Simulation summary

## CsNa2SbO4 (I-42m)
TASK results
remark: doubtful
reciprocal of the direction-averaged inverse hole effective mass: 2.024 m₀

## AlNbO4 (P2/c)
DFT (PBEsol) results
remark: without LO-TO splitting
highest Γ-point phonon frequency: 831 cm⁻¹

## Ag4Pt2InAl (P-6m2)
PET-OMAD-S (machine-learned potential) results
bulk modulus B: 123 GPa

## TlPbTeBr (R3m)
DFT (r2SCAN) results
reciprocal of the direction-averaged inverse hole effective mass: 0.413 m₀

## BaSeSO6 (R3), -0.8% biaxial strain in the (0001) plane
HSE06+BSE results
EB of the lowest-lying direct exciton: 2.751 eV
spectral position of the lowest-energy bright exciton: 3.669 eV
refractive index n at 589 nm with electron-hole interaction: 1.669

## Hg6SeTe5 (P3m1), on the lattice of Cd6SeTe5
r²SCAN0 results
theoretical Eg^dir: 0.573 eV

## Sn5ZnS3Se3 (R3), on the lattice of Cd5ZnS3Se3
DFT (r2SCAN) results
theoretical band-gap energy: 0.00 eV

## Ga4AlPAs4 (R3m), -1.5% biaxial strain in the (0001) plane
DFT (PBEsol) results
remark: without LO-TO splitting
highest Γ-point phonon frequency: 434 cm⁻¹

## Zr2MoAg (P4/mmm)
vdW-DF3-opt1 results
remark: doubtful: it includes the strain energy of another functional's geometry
ΔEf: -0.12 eV/atom

## LiAlTe2 (P-3m1)
DFT (PBEsol) results
static dielectric constant: 20.8

## Y3NiLi2Al3 (P-62m)
DFT (PBEsol) results
lowest zone-center optical phonon frequency (negative if imaginary): 109.0 cm⁻¹

## Cd2SbI (I-42d)
hybrid DFT (HSE06) results
maximum zone-centre vibrational frequency of the computational cell: 197.1 cm⁻¹

## ZnS (P6_3mc), at 10 GPa
DFT (PBEsol) results
lowest zone-center optical phonon frequency (negative if imaginary): 18.51 cm⁻¹
mean clamped-ion dielectric constant: 6.111
directionally averaged long-wavelength refractive index: 2.472
extraordinary minus ordinary refractive index: 0.005
measured: ZnS (F-43m) at ambient pressure: electronic permittivity = 5.13; ZnS (phase not stated) at ambient pressure: refractive index = 2.37 (single value); ZnS (wurtzite, P63mc) at ambient pressure: size of the birefringence = 0.02

## SrB2C2 (I4/mcm)
DFT (PBEsol) results
elastic stiffness coefficient c44: 61.50 GPa
maximum zone-centre vibrational frequency of the computational cell: 1264 cm⁻¹
νH: 0.210
vL (polycrystal): 8.310 km s⁻¹
polycrystalline transverse sound velocity: 5.036 km s⁻¹
Debye temperature from elastic constants: 732.1 K

## LaEu3Fe4C4 (I4mm)
hybrid DFT (HSE06) results
remark: doubtful: the cell isn't fully relaxed
average volume per atom: 17.1 Å³ per atom

## RuRh4Ti5 (P4/mmm)
optB88-vdW results
average volume per atom: 14.8 Å³ per atom